DFT results

Within DFT-r2SCAN, CrRu2ZnN [P4/mmm] is found to have a K0 of 223 GPa.
Within DFT-HSE06, intermetallic UHg₂ [P6/mmm, No. 191] (+3.6% biaxial strain in the (0001) plane) (remark: without LO-TO splitting) is found to have an ω_max(Γ) of 94 1/cm.
ordered GaTe₀.₂₅Se₀.₇₅ [Cm, No. 8] (+2.4% uniaxial strain along [010]) was studied in PBEsol0, where its calculated direct gap Eg,dir equals 1.895 eV.
Hf₂La₂O₅Se₂ [I4/mmm, No. 139] (+1.5% biaxial strain in the (001) plane, other dimensions held) was studied in DFT-r2SCAN, where its ⟨dNN⟩ equals 2.327 Å, its shortest center-to-vertex distance in the Hf coordination polyhedron equals 1.931 Å and its maximum first-shell bond length around hafnium equals 2.110 Å.
wurtzite-kesterite ZnCu₂SiS₄ (-1% uniaxial strain along [100]) was studied in DFT-HSE06, where its a-axis lattice constant equals 6.082 Å, its b-axis length equals 6.424 Å, its length of lattice vector c equals 9.623 Å, its crystallographic density Dx equals 3.973 g/cm^3, its ⟨dNN⟩ equals 2.201 Å and its shortest center-to-vertex distance in the Cu coordination polyhedron equals 2.300 Å. In experiments on ZnCu2SiS4 (Pc), a = 6.134 Å (synchrotron powder X-ray diffraction, on the paper's own axes). In experiments on unstrained ZnCu2SiS4 (orthorhombic wurtz-stannite, Pmn21), the density is 3.97 g/cm³ (calculated from X-ray cell).
Within HISS, ScCuAl4Ge2 [R-3m] (+1.2% shear strain between [0001] and [11-20]) is found to have a calculated band gap of 0.00 eV.
Within DFT-r2SCAN, intermetallic TaNbAgCo₃ [R3m, No. 160] (remark: doubtful: the cells may be in different spin or electronic states, so their differences needn't come from the stated change) is found to have a formation enthalpy of 0.31 eV per atom.
intermetallic TaRh [P4/nmm, No. 129] was studied in r²SCAN+rVV10 (remark: doubtful), where its average Fermi velocity equals 3.922 10⁵ m/s.
intermetallic Ca₂Mg₃Cu₂ [C2/m, No. 12] was studied in DFT-r2SCAN, where its calculated band gap equals 0.00 eV.
Within r²SCAN+rVV10, an atomically thin sheet of ordered ZrSe₀.₇₅Te₁.₂₅ (remark: doubtful: the gap is so narrow that the bands may be crossed or inverted) is found to have a calculated direct gap Eg,dir of 0.103 eV.
the calcium hafnium oxide Ca₂HfO₄ [I4/mmm, No. 139] was studied in DFT-HSE06, where its crystallographic density Dx equals 5.442 g/cm^3, its ⟨dNN⟩ equals 2.078 Å, its a-axis lattice constant equals 4.041 Å, its length of lattice vector c equals 12.06 Å and its average Ca-site bond length (9 nearest neighbors) equals 2.717 Å.
BiSbSe₃ [C2/m, No. 12] was studied in r²SCAN+D3(BJ), where its hole effective mass mh* harmonically averaged over directions equals 0.468 m0.